Calculated properties

| crystal | space group | expt. | theory | remark | result |
|---|---|---|---|---|---|
| Pt₁₆Co₈BP₃ | No. 99 | - | r²SCAN | the magnetic order is undecided | largest local moment 2.31 μB; spontaneous magnetization 0.00 T; magnitude of the spin polarisation P at the Fermi energy 0.00 %; min(E_non-FM) − EFM -3 meV per magnetic atom |
| V₃CuN₂ | No. 187 | - | r²SCAN | the magnetic order is undecided | largest local moment 0.40 μB; spontaneous magnetization 0.00 T; magnitude of the spin polarisation P at the Fermi energy 0.00 %; min(E_non-FM) − EFM -2.7 meV per magnetic atom |
| Zn₇Cd₇CuGdTe₈Se₈ | No. 8 | - | r2SCAN+rVV10 | the magnetic order is undecided | largest local moment 6.99 μB; spontaneous magnetization 0.09 T; min(E_non-FM) − EFM 0.0 meV per magnetic atom |
| LiGdAg8Hg14B8Se32 | P-4 | - | r2SCAN+rVV10 | the magnetic order is undecided | largest local moment 7.00 μB; spontaneous magnetization 0.05 T; min(E_non-FM) − EFM 0.0 meV per magnetic atom |
| γ-TiAl | P4/mmm | - | r²SCAN | the magnetic order is undecided | largest local moment 0.36 μB; spontaneous magnetization 0.00 T; magnitude of the spin polarisation P at the Fermi energy 0.00 %; min(E_non-FM) − EFM -1 meV per magnetic atom |
| V₈Hf₃BaO₂₄ | No. 2 | - | HSE | the magnetic order is undecided | largest local moment 0.72 μB |
| potassium ferrite | No. 15 | KFeO2 (Pbca): ordered moment 3.91 μB (for Fe, neutron powder diffraction) | r2SCAN+U | - | largest local moment 3.67 μB; spontaneous magnetization 0.00 T; min(E_non-FM) − EFM -109 meV per magnetic atom |
| Ga₂RuCoScY | No. 26 | - | r²SCAN | - | largest local moment 1.40 μB; spontaneous magnetization 0.00 T; magnitude of the spin polarisation P at the Fermi energy 0.00 %; min(E_non-FM) − EFM -30 meV per magnetic atom |
| ZnCu₁₆Gd₇O₃₂ | No. 3 | - | r²SCAN | the magnetic order is undecided | largest local moment 6.90 μB; spontaneous magnetization 1.06 T; magnitude of the spin polarisation P at the Fermi energy 100 %; min(E_non-FM) − EFM 0.0 meV per magnetic atom |
| NbBa₂O₄ | No. 139 | - | r2SCAN+rVV10 | - | largest local moment 0.29 μB; spontaneous magnetization 0.00 T; magnitude of the spin polarisation P at the Fermi energy 0.00 %; min(E_non-FM) − EFM -11 meV per magnetic atom |
| CoZr₄As₆O₂₄ | No. 7 | - | r2SCAN+U | the magnetic order is undecided | largest local moment 2.55 μB; spontaneous magnetization 0.06 T; min(E_non-FM) − EFM 0.0 meV per magnetic atom |
| TbVSi | P4/nmm | - | r²SCAN | 4f moments left out | largest local moment 0.19 μB; spontaneous magnetization 0.12 T; magnitude of the spin polarisation P at the Fermi energy 32 %; min(E_non-FM) − EFM 6 meV per magnetic atom |
| Hg₁₀GdLiSe₄S₈ | No. 1 | - | r2SCAN+rVV10 | the magnetic order is undecided | largest local moment 6.96 μB; spontaneous magnetization 0.13 T; min(E_non-FM) − EFM 0.0 meV per magnetic atom |
| CoFeZr | No. 74 | - | r²SCAN | - | largest local moment 2.56 μB; spontaneous magnetization 0.75 T; magnitude of the spin polarisation P at the Fermi energy 14 %; min(E_non-FM) − EFM 35 meV per magnetic atom |
| Pd₄Rh₂Co₃ | No. 8 | - | r²SCAN | - | largest local moment 2.27 μB; spontaneous magnetization 0.96 T; magnitude of the spin polarisation P at the Fermi energy 68 %; min(E_non-FM) − EFM 32 meV per magnetic atom |
| Re₂TiNi₂TeO₁₄ | No. 146 | - | r2SCAN+U+rVV10 | - | largest local moment 1.72 μB; spontaneous magnetization 0.00 T; min(E_non-FM) − EFM -3 meV per magnetic atom |